First-principles data

Ca1 Sb2 Zn2 [No. 164] ((0001)-plane biaxial strain: +1.5%) was studied in PET-MAD-S 1.6 (machine-learned potential), where its energy difference ΔE with respect to the unstrained lattice equals 3.616 meV per atom and its ⟨σ∥⟩ (tension positive) equals 1.492 GPa.

Fe1 Mn1 O8 W2 [No. 12] was studied in PBE+U, where its lattice parameter along the a axis equals 10.64 Å, its b-axis length equals 9.645 Å, its length of lattice vector c equals 7.335 Å and its ∠(a, c) of the conventional cell equals 106.6 degrees.

Al5 Cu2 Ni3 [No. 123] was studied in GGA-PBEsol, where its mean atomic volume equals 12.3 Å^3/atom.

Within LDA, Br1 I1 N2 Ti2 [No. 25] is found to have a wavenumber of the lowest-lying optical phonon at the Brillouin zone centre (negative if imaginary) of 62.93 cm⁻¹.

WMo3O12 [Pm] was studied in GGA-PBE, where its electron effective mass m* equals 0.88 m0.

zinc blende gallium monoarsenide was studied in GGA-PBEsol, where its mean atomic volume equals 22.7 Å^3/atom. When it is measured, the volume is 22.59 Å³/atom (diffraction).

Within r²SCAN, cubic calcium ruthenium trioxide is found to have a mean atomic volume of 11.8 Å^3/atom. In experiments on CaRuO3 (Pnma), the volume is 11.29 Å³/atom (diffraction).

Ge1 O4 Sn3 [No. 99] was studied in rVV10, where its directionally averaged hole effective mass (harmonic mean) equals 1.679 m0.

Within rev-vdW-DF2, B5 Ga1 N3 P3 [No. 156] is found to have a D(E) averaged from about 0.4 eV below to about 0.4 eV above EF of 0.269 states/eV per atom.

gallium(III) phosphate [No. 82] (lattice parameters set to AlPO₄ values) was studied in SevenNet-0 (machine-learned potential), where its wavenumber of the lowest-lying optical phonon at the Brillouin zone centre (negative if imaginary) equals 118.1 cm⁻¹.

Ga5 N6 Y1 [No. 10] was studied in GGA-PBEsol, where its calculated density equals 7.024 g/cc, its ⟨dNN⟩ equals 2.094 Å, its lattice parameter along the a axis equals 5.302 Å, its b-axis length equals 3.098 Å, its length of lattice vector c equals 7.507 Å and its ∠(a, c) of the conventional cell equals 90.47 degrees.

C1 O8 Ti3 [No. 160] was studied in r²SCAN, where its electron effective mass m* equals 1.28 m0.

Within r²SCAN, lead zirconate titanate 50/50 [No. 99] ((110)-plane biaxial strain: +2.4%) is found to have a theoretical electronic band gap of 2.04 eV.

Cd1 Mg1 O4 Zn2 [No. 6] ([001] axis strained uniaxially by +1%) was studied in PBE+D3, where its electron effective mass m* equals 0.17 m0.

Within HSE06@PBE, Sn3PO4F3 [R3] is found to have a theoretical electronic band gap of 4.87 eV. Experiment gives Sn3PO4F3 (R3) a band gap of 4.31 eV (powder, 295 K, diffuse reflectance).

Within GGA-PBE, Ge2 Ta1 Ti1 [No. 166] is found to have a ΔHf of -0.21 eV/atom.